| Crystal | Symmetry | System | measured | Theory | Remark | Result |
|---|---|---|---|---|---|---|
| K1 Se2 V1 | R-3m | - | - | DFT-r2SCAN | - | heat of formation -1.17 eV per atom |
| Cs5 F2 K1 O2 | P1 | - | - | DFT-HSE06 | - | calculated lowest direct bandgap 2.41 eV |
| Br2 O2 Sr2 Zn1 | I4/mmm | - | - | DD-RSH-CAM with spin-orbit coupling | - | calculated Eg^dir − Eg (DD-RSH-CAM) 1.42 eV |
| Au1 Gd1 La1 | Amm2 | - | - | DFT-r2SCAN | - | heat of formation -0.59 eV per atom |
| As1 Fe1 Se1 | Pmn2_1 | double counting: fixed, kelvin: 600 | As1 Fe1 Se1 (arsenopyrite type, P21/c): band gap = 0.6 eV (ceramic, thermal gap, from data at 600-900 K, resistivity versus temperature) | PBEsol+DMFT at 600 K with a fixed double counting, paramagnetic | - | Eg (DMFT, paramagnetic) 0.0 eV; effective mass enhancement from dynamical mean-field theory 2.2; Sommerfeld constant per formula unit calculated within DMFT 19.6 mJ/(mol K²); largest persistent on-site moment along one axis in the paramagnetic DMFT solution 0.8 Bohr magnetons; highest DMFT-calculated instantaneous local moment along the quantization axis 1.81 Bohr magnetons |
| magnesium sesquicarbide (Mg2C3) | Pnnm | - | formation enthalpy = 79.5 kJ/mol (298 K) | DFT-r2SCAN | - | heat of formation 0.06 eV per atom |
| cesium hydride (CsH) | Cmcm | - | CsH (Fm-3m): volume = 32.40 Å³/atom (diffraction) | r²SCAN+rVV10 | - | V/N 28.2 Å³/atom |
| O4 Pb2 Tc1 | P4_2/mbc | - | - | DFT-r2SCAN | - | maximum atomic magnetic moment μ_max 1.67 Bohr magnetons; magnetisation μ0M 0.00 T; energy of the lowest non-ferromagnetic order relative to the ferromagnetic state -41.5 meV per magnetic atom |
| ZrSe2S | Pnma | - | - | a learned potential, harmonic, on a structure that the potential relaxed and DFT didn't | - | frequency of the softest zone-centre optic mode with a machine-learning interatomic potential (negative when imaginary) 18 cm-1; highest zone-centre mode wavenumber from an ML force field neglecting LO/TO splitting 367 cm-1; lowest cell-doubling zone-boundary phonon frequency (MLIP, imaginary modes shown as negative) 12 cm-1; largest imaginary phonon frequency from a machine-learning potential (given as negative, 0 if none) 0 cm-1; highest phonon frequency from a machine-learned interatomic potential 367 cm-1; first moment of the normalised phonon DOS from a machine-learned potential 187 cm-1 |
| Fr3AuSn4 | P-4m2 | - | - | DFT-r2SCAN | - | mass density 5.97 g/cm3; energy relative to the most stable decomposition products 43 meV/atom |
| Ba2 Bi1 Nb1 O6 | R-3 | - | - | DFT-r2SCAN | - | relative mass loss Δm/m0 for the first O2 release step 1.2 % |
| β-BiI | C2/m | - | - | DFT-r2SCAN | - | high-frequency dielectric constant ε∞ (r2SCAN) 8.31 |
| lithium orthoantimonate (Li3SbO4) | P2/c | - | - | DFT-HSE06 | - | calculated lowest direct bandgap 5.30 eV |
| C1 Sb2 Sc4 | I4/mmm | - | - | DFT-r2SCAN | - | magnetic moment per atom 0.17 Bohr magnetons per atom |
| Li2 Nb1 O6 V1 | C2 | spin-unpolarized | - | r²SCAN+U | - | V/N 13.5 Å³/atom |
| Li1 Mn2 N2 | R-3m | - | - | DFT-r2SCAN | - | V/N 9.8 Å³/atom |
| As5 Hf1 La3 | P6_3/mcm | spin-unpolarized | - | DFT-r2SCAN | - | K0 74 GPa |
| LiHC2O4·H2O | P1 | - | - | DFT-HSE06 | - | calculated lowest direct bandgap 5.22 eV |
| Hf2NS2 | R-3m | - | - | r²SCAN+rVV10 | - | mass density 8.46 g/cm3; energy relative to the most stable decomposition products 127 meV/atom; E_coh 6.65 eV per atom; density of states at the Fermi energy 0.21 per eV per atom |
| alpha-stannous pyrophosphate | - | - | Sn2P2O7 (P-1): volume = 15.19 Å³/atom (293 K, diffraction) | DFT-r2SCAN | - | V/N 15.4 Å³/atom |
| Eu3Ga2P4 | C2/c | - | - | DFT-r2SCAN | - | mass density 5.64 g/cm3; energy relative to the most stable decomposition products 5 meV/atom; E_coh 3.93 eV per atom; density of states at the Fermi energy 0.06 per eV per atom |
| Ca2 Fe1 Mn1 O5 | Pmc2_1 | - | - | a study of an altermagnet's splitting in HSE06 (with r²SCAN's k-mesh correction) | from a coarse k-mesh | average altermagnetic spin splitting (HSE06) 0.012 eV |
| Ba1 I4 Si1 Sr3 | C2/m | - | - | r²SCAN+rVV10 | - | heat of formation -1.50 eV per atom |
| Ca2 O7 Sr1 Ti2 | I4/mmm | - | - | r²SCANh | - | calculated lowest direct bandgap 3.53 eV; mass density 4.28 g/cm3; energy relative to the most stable decomposition products 19 meV/atom |